DFT results

compound; symmetry; case; method; remark; maximum zone-center phonon frequency (no LO-TO splitting) [1/cm]; measured
ZnSnS2; No. 156; -; r²SCAN; without LO-TO splitting; 318; -
sphalerite-type cadmium telluride; -; +1.5% shear strain between [001] and [110]; Stillinger-Weber (force field); without LO-TO splitting; 170; unstrained CdTe (F-43m): highest zone-centre phonon = 141 cm⁻¹ (Raman scattering)
Sn2Ta2S7Se; No. 156; +1.5% uniaxial strain along [11-20], other dimensions held; r²SCAN+D3(BJ); without LO-TO splitting; 381; -
AuRhLa2C; No. 123; -; PET-MAD-S 1.6 (machine-learned potential); without LO-TO splitting; 740; -
H3SBr; No. 160; +3% uniaxial strain along [1-100]; HSE06+D3; without LO-TO splitting; 2253; -
NiCuGe3O8; No. 8; -2.25% biaxial strain in the (100) plane; GGA-PBEsol; without LO-TO splitting; 727; -
HfZrS3Te; No. 156; -1% biaxial strain in the (0001) plane; r²SCAN+rVV10; without LO-TO splitting; 331; -
AgLaMgP2; No. 156; -; r²SCAN; without LO-TO splitting; 310; -
BaAg5; F-43m; -; HISS; without LO-TO splitting; 180; -
MgBa2S3; No. 164; on the lattice of Sr2MgS3; PET-OMat-S (machine-learned potential); without LO-TO splitting; 317; -
GaAl4As4Sb; Imm2; -; PET-OMAD-S (machine-learned potential); without LO-TO splitting; 372; -
As2Sb2S3Se3; R3m; -; HSE06+D3(BJ); without LO-TO splitting; 312; -
TaNbV4; F-43m; on the lattice of ZrNbV4; GGA-PBEsol; without LO-TO splitting; 335; -
SnPdTe4; No. 12; -; r²SCAN+D3(BJ); without LO-TO splitting; 189; -
Ga2CuAsS2; No. 119; -; PET-MAD-S 1.6+D3(BJ) (machine-learned potential); without LO-TO splitting; 342; -
Pb3BaTe4; No. 65; -; PET-OMAD-S (machine-learned potential); without LO-TO splitting; 112; -
Mg3Zr2; R-3m; +3% biaxial strain in the (0001) plane; PET-MAD-S 1.6 (machine-learned potential); without LO-TO splitting; 242; -
Rb2NaZrOF5; I4mm; -; GGA-PBEsol; without LO-TO splitting; 768; -
C15 Cr2Nb; -; -; HSE; without LO-TO splitting; 412; -
TiPdGe; P-62m; +1% uniaxial strain along [11-20], other dimensions held; r²SCAN; without LO-TO splitting; 255; -
CuCo3NbTa; No. 160; -; HSE; without LO-TO splitting; 412; -
2H-tungsten diselenide; -; +1.2% shear strain between [11-20] and [1-100]; GFN1-xTB (tight binding); without LO-TO splitting; 311; unstrained WSe2 (P63/mmc): highest zone-centre phonon = 310 cm⁻¹ (resonant Raman scattering)
strontium zinc oxide; No. 62; -; HSE; without LO-TO splitting; 652; -
Ba2STe; No. 166; -; r²SCAN; without LO-TO splitting; 172; -
Cs2ScLuS4; P-3m1; -; GGA-PBEsol; without LO-TO splitting; 332; -
Hg2Mg2SeTe3; No. 156; on the lattice of Cd2Hg2SeTe3; GGA-PBEsol; without LO-TO splitting; 263; -
Nb7Ta; I4/mmm; -; PET-MAD-S 1.6 (machine-learned potential); without LO-TO splitting; 190; -
Al2PSb; No. 160; at 1 GPa; GGA-PBEsol; without LO-TO splitting; 421; -
CoMo4P; No. 97; -; PET-OMat-S (machine-learned potential); without LO-TO splitting; 379; -
MgCd4S5; R3m; -; vdW-DF2; without LO-TO splitting; 349; -
FrKCl2; R-3m; -; r²SCAN; without LO-TO splitting; 145; -
GaZnPd4Sc2; No. 123; -; GGA-PBEsol; without LO-TO splitting; 253; -